{"formula": "GeSb2STe3", "case": "two-dimensional crystal", "xc": "DFT-PBE", "remark": "doubtful", "VBM depth below vacuum [eV]": 4.34}
{"formula": "Sr2ZrSnO6", "sg": "P4/mbm", "xc": "DFT-r2SCAN", "V/N [Å³/atom]": 13.6}
{"formula": "BaCaNb2O6", "sg": "#123", "case": "(110) biaxial strain, ε = -0.75%", "xc": "DFT-PBEsol", "a-axis lattice constant [Å]": 4.032, "length of lattice vector c [Å]": 7.995, "D_calc [g/cm^3]": 5.868, "mean nearest-neighbor separation [Å]": 2.158, "shortest Ca–neighbor distance in the first coordination shell [Å]": 2.777, "maximum distance from Ca to its first-shell neighbors [Å]": 2.872}
{"formula": "CdZnTe2", "sg": "Pmm2", "case": "+1.5% biaxial strain in the (001) plane", "xc": "DFT-PBE", "a-axis lattice constant [Å]": 4.580, "lattice parameter b [Å]": 4.580, "length of lattice vector c [Å]": 18.98, "D_calc [g/cm^3]": 5.420, "mean nearest-neighbor separation [Å]": 2.760, "shortest Te–neighbor distance in the first coordination shell [Å]": 2.712}
{"formula": "HfNb3O8", "sg": "#47", "case": "(001) in-plane biaxial strain of +1.6%, no out-of-plane cell relaxation", "xc": "DFT-PBE", "density of electronic states g(E) within roughly 0.4 eV on either side of the Fermi level [states/eV per atom]": 0.521, "strain-induced change in total energy [meV per atom]": 11.30, "half-trace of the in-plane stress tensor (compression negative) [GPa]": 8.293}
{"formula": "NaBiTe2", "sg": "#166", "xc": "DFT-r2SCAN", "V/N [Å³/atom]": 33.0}
{"formula": "alpha-nickel(II) sulfide", "case": "+2% [1-100] uniaxial strain", "xc": "SevenNet-l3i5 (machine-learned potential)", "V/N [Å³/atom]": 13.3, "expt.": "unstrained NiS (P63/mmc): volume 13.60 Å³/atom (diffraction)"}
{"formula": "Al7As3PSb3", "sg": "#1", "case": "fixed Ga7As3PSb3 cell", "xc": "DFT-PBE", "calculated electronic band gap [eV]": 1.30}
{"formula": "dolomite-type BaB2TiO6", "xc": "DFT-PBEsol", "ε_s": 18.1, "expt.": "static permittivity 11.5 (ceramic, at microwave frequency)"}
{"formula": "AlB7P8", "sg": "Pmm2", "xc": "r2SCAN+D3(BJ)", "V/N [Å³/atom]": 16.9}
{"formula": "lead sulfate (PbSO4)", "sg": "#31", "xc": "DFT-PBE", "electron band mass [m0]": 0.79}
{"formula": "TaVO5", "sg": "#6", "xc": "DFT-PBE", "calculated direct band gap [eV]": 1.381}
{"formula": "CaTiO2Te", "sg": "P4/mmm", "xc": "DFT-PBE", "calculated direct band gap [eV]": 0.842}
{"formula": "silicon diselenide (SiSe2)", "sg": "#72", "case": "under 8 GPa pressure", "xc": "PET-MAD-S 1.6+D3(BJ) (machine-learned potential)", "V/N [Å³/atom]": 21.4}
{"formula": "NiPS3", "sg": "C2/m", "case": "+1.5% biaxial strain in the (001) plane", "xc": "rVV10", "net magnetic moment μ [μ_B/atom]": 0.00}
{"formula": "ScAlN2", "sg": "#12", "case": "applied [010]–[100] shear of +4.5%", "xc": "DFT-PBEsol", "mean nearest-neighbor separation [Å]": 2.059, "shortest Al–neighbor distance in the first coordination shell [Å]": 2.010, "maximum distance from Al to its first-shell neighbors [Å]": 2.204}